At the DFT-r2SCAN level, W₆TaNb₂ (C2/m) shows a formation energy of -0.1 eV/atom.
At the DFT-r2SCAN level, Y4BiTe3 (I4/mmm) shows a DOS near EF (about ±0.4 eV) of 0.513 states/eV per atom.
At the DFT-r2SCAN level, Hf4NbC4 (I4/m) shows an a-axis length of 7.263 Å and a c of 4.625 Å.
At the DFT-r2SCAN level, a chlorine atom occupying a selenium lattice site (Cl_Se) (site 2 of 2) in PdNa₂Se₂ (Cmc2₁) (Cl doping level: 5%) shows an a-axis length of 3.715 Å, a unit-cell edge length b of 10.67 Å, a c of 11.34 Å, an avg. dopant–NN distance (2 neighbors) of 2.609 Å and a ΔV_atom/V_atom of -0.091 %.
According to DFT-r2SCAN, a (100)-oriented BiSnPt₂ surface (Pmmn) (d_slab = 8.4 Å) has a γ_surf of 0.9 J m⁻².
At the TM level, a (100)-oriented In₃Mg₈ surface (C2/m) (d_slab = 14.4 Å) (remark: doubtful: it includes the strain energy of another functional's geometry) shows a γ_surf of 0.9 J m⁻².
As measured, bulk MgF2 (P42/mnm) has a band gap of 12.2 eV. According to DFT-PBEsol, the (110) surface of rutile MgF2 (P42/mnm) (13.1 Å film) has a theoretical minimum direct energy gap of 5.984 eV.
According to PET-OMat-S+D3(BJ) (machine-learned potential), SiS2 (C2/c) has a K0 of 18 GPa.
According to rVV10, InSrBF₆ (P1) (remark: without LO-TO splitting) has an ω_max(Γ) of 1061 cm⁻¹.
According to DFT-HSE06, Pb₁₃SbSn₂S₁₆ (P1) (remark: doubtful) has a maximum site-projected spin moment of 0.001 μB.
According to HSEsol, a neutral missing silver atom (V_Ag) (site 3 of 3) in CuAg₅ (P4/mmm) (cell size N_atoms = 24) has a DOS near EF (about ±0.4 eV) of 0.234 states/eV per atom.
According to DFT-HSE06, GaCd₂Mg (Cmcm) has a theoretical bandgap energy of 0.0 eV.
Measurements on TiS3 (P21/m) find a band gap of 1.07 eV (optical absorption). According to DFT (LDA), TiS₃ (Cmcm) (remark: doubtful: the gap is so narrow that the bands may be crossed or inverted) has a theoretical minimum direct energy gap of 0.049 eV.
According to HSE03, a (11-20)-oriented SnPd₃Mg₂ surface (P-3m1) (d_slab = 11.3 Å) (remark: doubtful: it includes the strain energy of another functional's geometry) has a γ_surf of 1.0 J m⁻².
According to DFT-r2SCAN, a silver atom occupying a sodium lattice site (Ag_Na) in juangodoyite CuNa₂C₂O₆ (substitution level 1/8) has a total spin magnetic moment of the cell of 4 μB and a maximum site-projected spin moment of 0.638 μB.
According to GW (G0W0 from r²SCAN), a nitrogen atom occupying an oxygen lattice site (N_O) (site 5 of 5) in TiZrMgO₅ (Cmc2₁) (N doping level: 10%) has a theoretical widest DOS gap near the Fermi level EF of 2.309 eV and a theoretical energy gap between occupied and unoccupied states of 2.309 eV.
At the DFT-r2SCAN level, a neutral platinum-on-yttrium antisite defect (Pt_Y) in AgPt₉Y₂ (P4/mmm) (cell size N_atoms = 24) shows an average nearest-neighbor outward relaxation at the defect site of -0.051 Å and a displacement d_max of the most displaced host atom of 0.104 Å.
According to WC, Ti₁₃Si₃ (Pmm2) has a DOS near EF (about ±0.4 eV) of 1.080 states/eV per atom.
According to DFT-PBEsol, a (010)-oriented Li₂BrI surface (Cm) (d_slab = 8.6 Å) has an EA of 2.1 eV.
According to DFT-PBEsol, a zinc atom occupying an aluminum lattice site (Zn_Al) in A15 AlMo₃ (substitution level 1/8) has a ΔE_sub of 0.9 eV.
According to DFT-PBEsol, VMnAl2 (F-43m) (remark: without LO-TO splitting) has an ω_max(Γ) of 424 cm⁻¹.
At the r²SCAN+rVV10 level, AgNiPt₂ (R-3m) shows a theoretical bandgap energy of 0.0 eV.
According to DFT-PBEsol, a (010)-oriented Ba₄SbBr₅ surface (C2/m) (d_slab = 4.9 Å) has a γ_surf of 0.3 J m⁻².
According to SCAN+rVV10, InZnPO (Pmc2₁) (remark: doubtful: it includes the strain energy of another functional's geometry) has a formation energy of -0.9 eV/atom.